Simulation summary

ScSr2TaO6 [Pmm2], +0.5% uniaxial strain along [100]
functional: DFT-PBE
theoretical VBM–CBM gap: 1.45 eV

zinc-blende ZnS [F-43m], +1.6% uniaxial strain along [001], other dimensions held
functional: PBE0@PBE
theoretical VBM–CBM gap: 3.80 eV
expt.: unstrained ZnS (zincblende, F-43m): band gap 3.7 eV (300 K)

AlGa2O6Sc [R3]
functional: DFT-PBE
theoretical VBM–CBM gap: 4.20 eV

HfO4W [Cmmm]
functional: DFT-PBEsol
theoretical VBM–CBM gap: 0.00 eV

h-boron nitride [P63/mmc], +3% biaxial strain in the (0001) plane
functional: GW (G₀W₀@PBE)
theoretical VBM–CBM gap: 4.75 eV
expt.: unstrained BN (h-BN, P63/mmc): band gap 5.9 eV (approximate)

GeSe, sheet
functional: DFT-HSE06
theoretical VBM–CBM gap: 3.03 eV

rutile tin dioxide, +1% biaxial strain in the (001) plane
functional: HSE06@PBE
theoretical VBM–CBM gap: 2.65 eV
expt.: unstrained SnO2 (rutile, P42/mnm): band gap 3.59 eV

PbSnO2 [P4mm]
functional: HSE06@PBE
theoretical VBM–CBM gap: 1.23 eV

Al2BiLuO6 [Fm-3m], at 3 GPa
functional: PBE0@PBE
theoretical VBM–CBM gap: 4.72 eV

ordered AgAsS1.5Te1.5 [Cm], on the lattice of Ag2Sb2S3Te3
functional: LAK
theoretical VBM–CBM gap: 0.00 eV

CsCl-type RuSi [Pm-3m], +1.2% shear strain between [001] and [110]
functional: DFT-PBEsol
theoretical VBM–CBM gap: 0.00 eV
expt.: unstrained RuSi (P213): band gap 0.31 eV (activated resistivity)

AlGaO3 [R32]
functional: GW (G₀W₀@PBEsol)
theoretical VBM–CBM gap: 6.35 eV
expt.: AlGaO3 (alloy, R-3c): band gap 6.45 eV (film, XPS energy-loss onset)

ordered WSe0.25Te1.75 [P3m1]
functional: DFT-PBE
theoretical VBM–CBM gap: 0.63 eV

Cd3SeTe2 [Imm2], +1.2% shear strain between [010] and [100]
functional: DFT (LDA)
theoretical VBM–CBM gap: 0.53 eV

Ta2O5 [I4/mmm]
functional: HSE06@PBE
theoretical VBM–CBM gap: 3.44 eV
expt.: Ta2O5 (phase not stated): band gap 3.9 eV

ordered Sn0.75Si0.25O2 [Pmmm], +1% biaxial strain in the (010) plane
functional: HSEsol
theoretical VBM–CBM gap: 2.27 eV

ordered Sc0.75In0.25N [Cmmm]
functional: GW (G₀W₀@PBEsol)
theoretical VBM–CBM gap: 1.77 eV

MoSTe [R3m], -3% biaxial strain in the (0001) plane
functional: PBE0
theoretical VBM–CBM gap: 1.55 eV

MgP2Sn [P3m1]
functional: DFT-HSE06
theoretical VBM–CBM gap: 0.28 eV

Ga2IN [P-6m2]
functional: rVV10
theoretical VBM–CBM gap: 0.00 eV

ordered In0.5Al0.5N [R3m], +0.8% uniaxial strain along [0001]
functional: PBE+D3
theoretical VBM–CBM gap: 0.47 eV
expt.: In0.5Al0.5N (alloy, wurtzite, P63mc): optical gap 2.56 eV (film, sputtered on sapphire, degenerate n-type 10^20-10^21 cm-3, Burstein-Moss shifted)

O6Pb2SnZr [R3m], -0.75% uniaxial strain along [0001]
functional: HSE06@PBE
theoretical VBM–CBM gap: 4.44 eV

ordered Cd2Sn0.25Si0.25Ge0.5 [I4/mmm]
functional: DFT (LDA)
theoretical VBM–CBM gap: 0.00 eV

ordered In1.5Al0.5NSb [Pmm2]
functional: PW91
theoretical VBM–CBM gap: 0.00 eV